{"formula": "orthorhombic Mg2ZnSeS2", "sg": "Cmc21, #36", "case": "(110) surface plane", "xc": "r2SCAN+rVV10", "semilocal electron affinity χ = E_vac − EC [eV]": 3.29, "semilocal IP [eV]": 6.65}
{"formula": "monoclinic B2S2O9", "sg": "C2, #5", "case": "pH: 7", "xc": "a Pourbaix diagram (r2SCAN+rVV10, with tabulated energies of ions and oxides)", "Pourbaix decomposition energy at pH 7 and 1.23 V [eV/atom]": 0.39, "fraction of atoms, not counting oxygen and hydrogen, that pass into solution or the gas phase at pH 7 and a potential of 1.23 V [%]": 100, "Pilling–Bedworth ratio for the O-containing solids formed at pH 7 and 1.23 V": 0.0}
{"formula": "hexagonal SrPd5", "sg": "P6/mmm, #191", "case": "(11-20) surface plane", "xc": "DFT-r2SCAN", "WF [eV]": 4.04}
{"formula": "trigonal FePd2", "sg": "P-3m1, #164", "xc": "DFT-r2SCAN", "rigidity modulus [GPa]": 62, "elastic modulus [GPa]": 167}
{"formula": "triclinic CuWO4", "sg": "P-1, #2", "xc": "DFT-r2SCAN", "rigidity modulus [GPa]": 57, "elastic modulus [GPa]": 148}
{"formula": "tetragonal BaAg2SiSe4", "sg": "I-42m, #121", "xc": "DFT-HSE06", "calculated minimum direct band gap [eV]": 1.96, "calculated SOC-corrected band gap [eV]": 1.24, "D_calc [g cm⁻³]": 5.46, "energy above the lowest-energy combination of other phases [meV/atom]": -22, "experiment": "band gap = 1.83 eV (tetragonal), density = 5.631 g/cm³ (tetragonal, calculated from X-ray cell)"}
{"formula": "tetragonal LuFe2Si2", "sg": "I4/mmm, #139", "case": "(001) surface plane", "xc": "DFT-r2SCAN", "surface energy σ [J/m²]": 2.08}
{"formula": "Ti2N", "sg": "Cmcm", "case": "(001) surface, another cut", "xc": "DFT-PBEsol", "surface energy σ [J/m²]": 2.13}